Within optB88-vdW, Sc2FeAl3 (R-3m, no. 166) (in the unit cell of Lu2FeAl3) is found to have a magnetization M of 0.28 μB per atom.

A free-standing 2D crystal of SnSe (biaxially strained in plane by +0.75%) was studied in GGA-PBE, where its strain energy equals 0.569 meV per atom and its average in-plane stress (tensile positive) equals 0.353 N/m.

Within PET-OMAD-S (machine-learned potential), Ti2NbVN4 (Pmmm, no. 47) (-3% biaxial strain in (001), no Poisson relaxation) is found to have a strain energy of 38.62 meV per atom and a mean in-plane stress σ∥ (positive = tensile) of -23.20 GPa.

Within GGA-PBEsol, InScF6 (P-3m1, no. 164) is found to have a calculated VBM–CBM gap of 3.63 eV.

α-CoSO4 (at p = 3 GPa) was studied in HSE, where its calculated VBM–CBM gap equals 4.67 eV.

Within r²SCAN, ZrNbN2 (P4/mmm, no. 123) ((001) in-plane biaxial strain of +2.4%) is found to have a lowest zone-center optical phonon frequency (negative if imaginary) of 134.9 1/cm.

AgGaSSe (I212121, no. 24) was studied in GGA-PBEsol, where its electron band mass equals 0.08 m_e.

FeCoPdNi (P4mm, no. 99) was studied in r²SCAN (remark: doubtful), where its average electron speed at the Fermi level equals 3.080 10⁵ m/s.

gaspéite (NiCO3) was studied in GGA-PBEsol (remark: doubtful), where its directionally averaged hole effective mass (harmonic mean) equals 3.078 m_e.

Within DFT-LDA, Ti4CoNi3Si4 (Pm, no. 6) is found to have a cell volume per atom of 12.4 Å3/atom.

Within PET-OMat-S (machine-learned potential), Ti2Ag (I4/mmm, no. 139) ((001) in-plane biaxial strain of +2%) is found to have a strain energy of 4.402 meV per atom and a mean in-plane stress σ∥ (positive = tensile) of 1.837 GPa.

Y3LuO6 (R3, no. 146) ((0001) in-plane biaxial strain of +3.6%) was studied in DFT-LDA, where its directionally averaged hole effective mass (harmonic mean) equals 1.196 m_e.

Cd2Zn8S8TeSe (Pm, no. 6) was studied in GGA-PBE, where its electron band mass equals 0.14 m_e.

In2SeS (P-6m2, no. 187) (P-6m2 ordering, 0% unlike pairs) was studied in DFT-LDA (remark: doubtful: it includes the strain energy of another functional's geometry), where its formation energy from the elements equals -0.53 eV atom⁻¹.

Co3NiFe4 (Im-3m, no. 229) (under uniaxial strain of -3% in the [001] direction) was studied in EAM (force field), where its strain energy equals 1.925 meV per atom and its applied uniaxial stress (σ > 0 for tension) equals -1.787 GPa.

Heusler MnCo2Si (Fm-3m) was studied in GGA-PBEsol, where its cell volume per atom equals 10.8 Å3/atom. Measurements on MnCo2Si (Fm-3m) find a volume of 11.09 Å³/atom (diffraction).

A free-standing 2D crystal of SnPtS2Se2 (uniaxial strain of +2% in the sheet plane, transverse to the shortest primitive vector) was studied in rev-vdW-DF2 (remark: doubtful), where its ionization potential (IP) equals 5.53 eV.

ScInGeS (P3m1, no. 156) was studied in RPBE, where its DOS within ~0.2 eV of EF equals 0.187 states/eV per atom and its average electron speed at the Fermi level equals 2.709 10⁵ m/s.

Within r²SCAN, InAlO3 (C2/m, no. 12) is found to have a calculated smallest direct gap of 2.996 eV.

Within GGA-PBE, MgCdZn2O4 (R3m, no. 160) is found to have a cell parameter a of 3.339 Å, a lattice parameter c of 33.31 Å, a density of 5.133 g/cc, a mean nearest-neighbour distance of 2.014 Å, a minimum first-shell coordination distance d_min of Mg of 1.966 Å and a maximum distance from Mg to its first-shell neighbors of 2.021 Å.

A free-standing 2D crystal of W2ReS5Se was studied in GGA-PBE, where its calculated VBM–CBM gap equals 0.00 eV.

Within DFT-LDA, CoAg (P-6m2, no. 187) (-3.6% [11-20] uniaxial strain, lateral dimensions fixed) is found to have a DOS within ~0.2 eV of EF of 1.292 states/eV per atom, an average electron speed at the Fermi level of 2.660 10⁵ m/s, a spin polarization ratio near the Fermi energy of -75.50 %, a max. atomic spin moment ms of 1.589 Bohr magnetons, a strain energy of 17.61 meV per atom and an applied uniaxial stress (σ > 0 for tension) of -12.61 GPa.

Zr2MoRu3Si3 (Amm2, no. 38) (under uniaxial strain of -2% in the [100] direction) was studied in r²SCAN, where its cell volume per atom equals 15.1 Å3/atom.

AlB7P8 (Fmm2) was studied in r2SCAN+rVV10 (remark: doubtful: it includes the strain energy of another functional's geometry), where its formation energy from the elements equals 0.05 eV atom⁻¹.